Y8InSn5 (I-4), neutral Y vacancy (site 1 of 2), 28-atom cell by r2SCAN meta-GGA (remark: doubtful: the average over energy may be far from the value at the Fermi level itself, and can even change the other way) → mean density of states in a window of roughly ±0.4 eV centred on E_F 0.548 states/eV per atom
cubic HoOH (F-43m), (110)-oriented surface, thickness t = 9.2 Å by SevenNet-l3i5+D3(BJ) (machine-learned potential) → surface formation energy 1.2 J/m2
orthorhombic ordered GaP0.5As0.5 (Pmc21), neutral phosphorus-site vacancy (site 1 of 2), periodic cell with 32 atoms by DFT-LDA (remark: doubtful) → net spin magnetization integrated over the cell 0.060 μ_B, max. atomic spin moment m_s 0.006 μ_B
tetragonal CaBa8 (I4/mmm), (110)-oriented surface, thickness t = 9.0 Å by HISS → mean density of states in a window of roughly ±0.2 eV centred on E_F 1.101 states/eV per atom
rhombohedral manganese(II) nitride (R-3c) by r2SCAN meta-GGA → mean density of states in a window of roughly ±0.2 eV centred on E_F 0.683 states/eV per atom, degree of spin polarisation around E_F 43.76 %, max. atomic spin moment m_s 3.058 μ_B; vs lab value: Mn3N2 (I4/mmm): ordered moment = 3.4 μB (for Mn, 11 K, neutron powder diffraction)
orthorhombic Mg3SSe2 (Immm), (100)-oriented surface, thickness t = 9.5 Å by DFT-LDA (remark: doubtful: it includes the strain energy of another functional's geometry) → surface formation energy 1.0 J/m2
NbMnRh6 (P4/mmm), Hf substituting for Nb, 1 in 4 by PET-OMat-S (machine-learned potential) → substitution energy E_sub -0.7 eV
cubic CuNiYLa (F-43m), (110)-oriented surface, thickness t = 9.8 Å by HSE06 hybrid DFT → mean density of states in a window of roughly ±0.2 eV centred on E_F 0.672 states/eV per atom
φ-In2Ag (I4/mcm), silver-site cobalt, substituted fraction x = 1/8 by HSE06 hybrid DFT → substitution energy E_sub 1.2 eV
monoclinic Zr2Hf3C3N2 (Cm), carbon-site boron (site 3 of 3), substituted fraction x = 1/9 by r2SCAN meta-GGA → substitution energy E_sub 1.2 eV
rhombohedral ordered Ga0.4Al0.6N (R3m), neutral nitrogen-site vacancy (site 3 of 5), periodic cell with 40 atoms by r2SCAN meta-GGA (remark: doubtful) → net spin magnetization integrated over the cell 0.125 μ_B, max. atomic spin moment m_s 0.008 μ_B
trigonal V7Ti5 (P-3m1), titanium-site tantalum (next to 6 V), substituted fraction x = 1/15 by PET-OMat-S (machine-learned potential) → substitution energy E_sub -0.2 eV
orthorhombic Pt5Co3 (Cmmm), neutral platinum-site vacancy (site 2 of 3), supercell of 32 atoms, under cobalt-rich conditions by r2SCAN meta-GGA (remark: doubtful) → E_f 1.7 eV
cubic AlWTi2 (Fm-3m), neutral tungsten-on-aluminum antisite defect, 32-atom supercell, referenced to the pure elements by HSE06 hybrid DFT (remark: doubtful: it includes the strain energy of another functional's geometry) → E_f 1.8 eV
tetragonal FeScC2 (P4/nmm), (100)-oriented surface, thickness t = 8.3 Å by HSE06 hybrid DFT → calculated energy band gap 0.0 eV
Hf6ZrNbN8 (Cm), neutral N vacancy (site 7 of 8), 48-atom cell by HSE03 (remark: doubtful: the cells may differ in a second way, such as a distortion that only some of them made, so their differences needn't come from the stated change) → mean density of states in a window of roughly ±0.4 eV centred on E_F 0.274 states/eV per atom
InSbGeTe4 (R3m) by r2SCAN+rVV10 (remark: doubtful: the gap is so narrow that the bands may be inverted) → CBM effective mass 0.17 mₑ
orthorhombic V3B4 (Immm) by r2SCAN meta-GGA → lattice constant a 2.968 Å, unit-cell parameter b 3.025 Å, length of lattice vector c 13.15 Å, density 5.513 g/cm3, average nearest-neighbor distance ⟨d_NN⟩ 1.951 Å, shortest nearest-neighbor distance 1.725 Å; vs lab value: a = 2.982, b = 3.06, c = 13.225 Å (295 K, diffraction, on the paper's own axes), density = 5.5 g/cm³ (specific gravity)
HfZr2PdNiCuAl3 (Pm) by HISS+SOC → mean density of states in a window of roughly ±0.4 eV centred on E_F 0.416 states/eV per atom
tetragonal cadmium tin arsenide (P-4m2) by DFT (PBEsol) → calculated energy gap between occupied and unoccupied states 0.000 eV
fluorite-type PtAl2 (Fm-3m), Fe substituting for Pt, 1 in 16 by r2SCAN+rVV10 → mean density of states in a window of roughly ±0.4 eV centred on E_F 0.387 states/eV per atom, degree of spin polarisation around E_F -4.06 %, max. atomic spin moment m_s 2.063 μ_B
HBiSe2O6 (Cmc21), sheet, 1 layer by HSE12 → calculated minimum vertical band gap 5.540 eV
hexagonal GaCdPd6 (P-6m2) by DFT (PBEsol) (remark: doubtful: the cell and its end members may not have kept one structure) → enthalpy of mixing ΔH_mix from the P63/mmc end members Pd3Cd and Pd3Ga 16.42 meV per atom
CoNi3GeSi3 (R3), Sn substituting for Ge, 1 in 4 by HISS → mean density of states in a window of roughly ±0.4 eV centred on E_F 0.192 states/eV per atom
hexagonal AuLaSi (P-6m2), (11-20)-oriented surface, thickness t = 4.3 Å by DFT (PBEsol) → mean density of states in a window of roughly ±0.2 eV centred on E_F 0.974 states/eV per atom
trigonal PdHf6As2 (P31m), neutral hafnium interstitial, periodic cell with 27 atoms by OFR2 → mean density of states in a window of roughly ±0.4 eV centred on E_F 0.674 states/eV per atom
orthorhombic ordered AlP0.125As0.75Sb0.125 (Pmm2), antimony-site tin, substituted fraction x = 1/4 by r2SCAN meta-GGA → lattice constant a 8.028 Å, unit-cell parameter b 8.104 Å, length of lattice vector c 5.741 Å, avg. dopant–NN distance (4 neighbors) 2.604 Å, ΔV/V (per-atom volumes) 0.095 %
tetragonal Fe2Y3B2N3 (I4/mmm), (100)-oriented surface, thickness t = 3.4 Å by HSE06 hybrid DFT (remark: doubtful) → degree of spin polarisation around E_F 6.58 %
NbIr8 (I4/mmm), (110) surface, 11.6 Å film by TASK → mean density of states in a window of roughly ±0.2 eV centred on E_F 1.012 states/eV per atom
tetragonal CoMn2V3 (P4/mmm), (110)-oriented surface, thickness t = 4.0 Å by PBEsol+DMFT → largest lasting magnetic moment of any d shell in the paramagnetic regime 0.253 μ_B, largest instantaneous d-shell moment m_inst 2.010 μ_B, quasiparticle mass enhancement 1/Z 1.336
tetragonal NiCo3Si8 (P4/mmm), cobalt-site aluminum (site 1 of 2), substituted fraction x = 1/12 by HISS → mean density of states in a window of roughly ±0.4 eV centred on E_F 0.142 states/eV per atom
tetragonal SnCu2AgSe4 (I-42m) by r2SCAN meta-GGA → mean density of states in a window of roughly ±0.4 eV centred on E_F 0.526 states/eV per atom